DFT results

With r2SCAN, we obtain for a Si atom occupying a Sb lattice site in In2AlAs2Sb (P3m1, #156) ((0001) biaxial strain ε∥ = -1.6% (ordered-cell indexing), 1 of 4 sublattice sites) (remark: doubtful: the moment doesn't fit the electron count, so bands are partly filled on this k-mesh) a M_tot per cell of 0.556 μ_B and a largest local spin magnetic moment μ_spin of 0.056 μ_B.
Calculations on Pb2Ge2Se2STe3 (Cm, #8) with LDA (remark: doubtful: the cell and its end members may not have kept one structure) yield a Pb2Ge2Se3Te3–Pb2Ge2S3Te3 mixing energy (Cm endmembers as reference) of -4.531 meV per atom.
Calculations on Cs4IrCuC4 (P-3m1) with PBEsol yield a volumetric mass density of 4.986 g/cm³, a mean nearest-neighbour (NN) spacing of 2.210 Å, a cell parameter a of 5.634 Å, a lattice parameter c of 10.12 Å and a mean interatomic distance between cesium and its 12 nearest neighbouring atoms of 3.612 Å.
Calculations on the Pb2SSe(11-20) surface (R-3m, #166) (8.5 Å thick film) with LAK yield an electron affinity χ of 3.20 eV.
Calculations on Sr3CaHf2Sn2O12 (P-4, #81) with PBEsol (remark: doubtful) yield a hole conductivity effective mass (directional harmonic mean) of 2.622 m_e.
With PBEsol, we obtain for a neutral Zn-on-S antisite (site 4 of 6) in CdZn3S3Se (Cm) (32-atom cell) an average outward breathing displacement of the defect's nearest neighbours of 0.023 Å and a largest displacement of a host atom of 0.760 Å.
With r²SCAN+D3(BJ), we obtain for ilmenite sodium antimonate (R-3, #148) (remark: doubtful: it includes the strain energy of another functional's geometry) an E_form of -1.90 eV/atom.
With MS2, we obtain for CuAu-ordered Ga2AsP a theoretical energy band gap of 1.48 eV. As measured, Ga2AsP (alloy, F-43m) has a band gap of 2.0 eV (300 K).
With PBE, we obtain for hcp Y (P63/mmc) a D(E) averaged from about 0.2 eV below to about 0.2 eV above EF of 1.926 states/eV per atom.
With PBEsol, we obtain for the (100) surface of TiMo5 (P2/m) (5.5 Å film) a γ_surf of 3.47 J/m^2.
With PBE, we obtain for HfZr2N3 (Immm, #71) a theoretical energy band gap of 0.00 eV.
With PBEsol, we obtain for Au2Cu2InSn (I4mm, #107) a theoretical energy band gap of 0.00 eV.
With SevenNet-l3i5 (machine-learned potential), we obtain for the (11-20) surface of FeCoSi4 (R-3m) (7.6 Å film) a γ_surf of 1.71 J/m^2.
Calculations on In2PSb (R3m) with PBE yield an E_form of -0.12 eV/atom.
Calculations on Ta3HfNbC5 (Cm, #8) with PBEsol yield an E_form of -0.23 eV/atom.
Calculations on Cd6Mg5HgS6Te6 (P31m, #157) with r2SCAN yield a hole conductivity effective mass (directional harmonic mean) of 0.366 m_e and a CdHgSTe–CdMgSTe mixing energy (P3m1 endmembers as reference) of 14.59 meV per atom.
With r2SCAN, we obtain for a Br atom occupying a Te lattice site in Zr6FeTe2 (P31m, #157) (substitution level 1/6) a D(E) averaged from about 0.4 eV below to about 0.4 eV above EF of 0.792 states/eV per atom.
Calculations on a neutral Si vacancy in HfSiO4 (I41/amd) (36-atom cell, from the pure elements) with r2SCAN yield a defect formation enthalpy ΔHf of 15.96 eV.
Calculations on AgCuCd (Imma, #74) with optB88-vdW yield a D(E) averaged from about 0.4 eV below to about 0.4 eV above EF of 0.333 states/eV per atom.
Calculations on a 2D form of Bi4Sb2Te9 (C2/m, #12) (1-layer-thick film) with PBEsol+D3(BJ) yield an electron affinity χ of 4.15 eV.
Calculations on a neutral vacant Al site (3-fold site) in NiAl4 (R-3m, #166) (periodic cell with 35 atoms) with PBE yield an average outward breathing displacement of the defect's nearest neighbours of 0.037 Å and a largest displacement of a host atom of 0.053 Å.
With r2SCAN, we obtain for a neutral vacant P site (next to 1 Ga and 3 In) in InGa2P3 (P6_3mc, #186) (periodic cell with 36 atoms) a M_tot per cell of 1 μ_B and a largest local spin magnetic moment μ_spin of 0.153 μ_B.
With PET-OMat-S (machine-learned potential), we obtain for a Sn atom occupying a Hf lattice site in tetragonal hafnium dihydride (substitution level 1/16) a ΔE_sub of 3.56 eV.
With PBEsol, we obtain for the (110) surface of PdPtS2 (Pmm2) (12.1 Å film) a γ_surf of 0.80 J/m^2.
Calculations on a 2D form of HfZrSeS3 with HSE06@PBE yield a theoretical energy band gap of 1.69 eV.
Calculations on the NaCl-type tin monoselenide(110) surface (4.2 Å thick film) with CHGNet 0.3.0 (machine-learned potential) yield a γ_surf of 0.10 J/m^2.
With GFN1-xTB (tight binding), we obtain for a neutral Se antisite on the S site in W2SSe3 (P3m1, #156) (periodic cell with 24 atoms) a theoretical largest energy gap near the Fermi level of 1.322 eV and a theoretical electronic gap between occupied and empty levels of 1.322 eV.
Calculations on a neutral Ta antisite on the Ti site in TiTaC2 (R-3m, #166) (28-atom supercell, referenced to the pure elements) with PET-OMat-S (machine-learned potential) yield a defect formation enthalpy ΔHf of 0.55 eV.
Calculations on a Sb atom occupying a Ge lattice site in MoAlGe (P3_212, #153) (substitution level 1/9) with revTPSS (remark: doubtful: it includes the strain energy of another functional's geometry) yield a ΔE_sub of 0.61 eV.
Calculations on SnSi2Ge3 (I-4m2) with SevenNet-0 (machine-learned potential) yield a V/N of 24.1 A^3/atom.
Calculations on Cl substituting for O in beta-TaNO (P21/c) (1 in 8) with PBE yield a theoretical largest energy gap near the Fermi level of 1.647 eV and a theoretical electronic gap between occupied and empty levels of 0.000 eV. Experiment gives undoped TaNO (P21/c) a band gap of 2.4 eV (powder, metal-loaded photocatalyst).
With r2SCAN, we obtain for a neutral vacant O site (site 2 of 2) in GeHfO4 (P6_3mc, #186) (periodic cell with 36 atoms) an average outward breathing displacement of the defect's nearest neighbours of -0.334 Å and a largest displacement of a host atom of 0.442 Å.